DFT results

DFT-PBEsol predicts that a neutral interstitial C atom in fcc palladium (27 atoms per supercell) (remark: doubtful) has a D(E) averaged from about 0.4 eV below to about 0.4 eV above E_F of 1.324 states/eV per atom.
DFT-PBEsol predicts that the neutral S self-interstitial in Mg3ZnS2Te2 [Cmm2, no. 35] (pure-element reservoirs, 32-atom supercell) has a defect formation energy of 0.13 eV.
DFT-PBEsol predicts that TaGe2 [P6222] has a ΔH_f of -0.33 eV per atom.
Measurements on KI (Fm-3m) find a formation enthalpy of -330 kJ/mol, or -1.7 eV/atom (298 K, thermochemical table). DFT-PBE predicts that B2 potassium iodide has a ΔH_f of -1.54 eV per atom.
HSE06@PBE predicts that a sheet of SnPtS4 [C2/m] (4 layers) has an E_vac − E_VBM of 6.54 eV.
AM05 gives a neutral missing C atom (site 2 of 4) in TaSi3C4 [P3m1, no. 156] (32 atoms per supercell) a D(E) averaged from about 0.4 eV below to about 0.4 eV above E_F of 0.303 states/eV per atom.
DFT (r2SCAN) predicts that nickel monoaluminide [R-3m, no. 166] has a D(E) averaged from about 0.4 eV below to about 0.4 eV above E_F of 0.473 states/eV per atom.
PBE+D3(BJ) predicts that a 2D sheet of ordered W0.5Mo0.5S2 [Cm, no. 8] (2-layer) (remark: doubtful) has an E_vac − E_VBM of 5.28 eV.